formula & symmetry & system & functional & remark & result & measured \\
\hline
LaPtInGa2 & P4/nmm & - & PBEsol & - & calculated bandgap energy 0.00 eV & - \\
monoclinic Pt7CaBa2B2 & No. 12 & neutral Pt-on-Ba antisite defect, 36-atom supercell & r²SCAN & - & electronic density of states near the Fermi level (within about 0.4 eV) 0.303 states/eV per atom & - \\
tetragonal NbSrNO2 & No. 99 & C at the N position, sublattice concentration 1/8 & r²SCAN & - & net spin magnetic moment per cell 1 μ_B; maximum atom-resolved spin moment 0.492 μ_B & - \\
Pb4SnTe5 & I4/mmm & (100) surface, 9.1 Å film & HSE06 & - & calculated minimum direct energy gap 1.136 eV & Pb0.8Sn0.2Te (alloy, Fm-3m): band gap = 0.21 eV (300 K, p-type, near-surface region, from extrapolation of capacitance curve, electrolyte capacitance-voltage) \\
cubic TiNaCs2F6(110) slab & No. 225 & 6.2 Å slab & LDA & doubtful: it includes the strain energy of another functional's geometry & surface energy per unit area 0.52 J m-2 & - \\
CdHg3ZnTe5 & R3m & (11-20) surface, 4.5 Å film & HSE06 & - & electron affinity (EA) 3.34 eV & - \\
rhombohedral CrNaSe2 & No. 160 & - & r²SCAN+SOC & - & magnetic moment per atom 0.75 Bohr magnetons per atom & CrNaSe2 (R-3m): saturation moment per atom = 0.75 μB (single crystal, in a saturating field, 2 K, SQUID magnetometry) \\
orthorhombic W2B3(100) slab & No. 44 & 7.6 Å slab & N12 & doubtful: it includes the strain energy of another functional's geometry & surface energy per unit area 3.93 J m-2 & - \\
monoclinic Mg3Se2Te & No. 9 & P at the Se position (site 1 of 2), sublattice concentration 1/16 & SOGGA & - & net spin magnetic moment per cell 1 μ_B; maximum atom-resolved spin moment 0.250 μ_B & - \\
tetragonal Mn3Ba2As2O2(100) slab & No. 139 & 5.9 Å slab & PBEsol & not the ground state & electronic density of states near the Fermi level (within about 0.2 eV) 0.572 states/eV per atom; degree of spin polarisation around EF -20.42 %; maximum atom-resolved spin moment 3.718 μ_B & - \\
hexagonal GaPd2Ba(11-20) slab & No. 194 & 8.8 Å slab & r²SCAN+SOC & doubtful: it includes the strain energy of another functional's geometry & surface energy per unit area 0.85 J m-2 & - \\
trigonal MgSr2S3 & No. 164 & - & HSE06 & - & calculated widest DOS gap near the Fermi level EF 3.466 eV; calculated ε(lowest unoccupied) − ε(highest occupied) 3.466 eV & - \\
hexagonal SnCuZr & No. 187 & - & vdW-DF2 & doubtful: it includes the strain energy of another functional's geometry & ΔEf -0.06 eV atom⁻¹ & - \\
tetragonal MgNaSb(001) slab & No. 129 & 7.6 Å slab & SevenNet-l3i5 (machine-learned potential) & - & surface energy per unit area 0.16 J m-2 & - \\
GaCr2C MAX phase & - & Li at the Ga position, sublattice concentration 1/8 & r²SCAN & - & substitutional energy 0.42 eV & - \\
rhombohedral NiCu3Te3Se & No. 160 & - & AM05 & - & volume per atom 21.8 Å^3/atom & - \\
half-Heusler PtTbSb(110) slab & - & 4.6 Å slab & r²SCAN & doubtful: the cell isn't fully relaxed & surface energy per unit area 1.27 J m-2 & - \\
orthorhombic HgAg2SiSe2Te2 & No. 39 & - & r²SCAN & - & volume per atom 28.8 Å^3/atom & - \\
rhombohedral Al2NiSr(11-20) slab & No. 160 & 10.5 Å slab & r²SCAN+rVV10 & - & surface energy per unit area 1.16 J m-2 & - \\
kullerudite (NiSe2) & - & Cu at the Ni position, sublattice concentration 1/8 & r²SCAN & - & substitutional energy 0.40 eV & - \\
trigonal Zn3NiRh2(10-10) slab & No. 164 & 7.2 Å slab & HSE12s & - & work function Φ 4.54 eV & - \\
tetragonal NiWTi2 & No. 123 & - & MACE-MPA-0 (machine-learned potential) & - & compression modulus 152 GPa & - \\
orthorhombic IrLa3 & No. 62 & - & r²SCAN+D3(BJ) & - & calculated bandgap energy 0.00 eV & - \\
cubic Hg3MgSe4 & No. 215 & - & r²SCAN & - & lattice parameter along the a axis 6.128 Å & - \\